DFT results

## InSb (indium(III) antimonide)
PET-OMat-S+D3(BJ) (machine-learned potential) results
volume: 35.2 Å³ per atom
lab value: volume 34.12 Å³/atom (diffraction)

## SnGeS4 (P2/m)
PBE+D3(BJ) results
volume: 20.9 Å³ per atom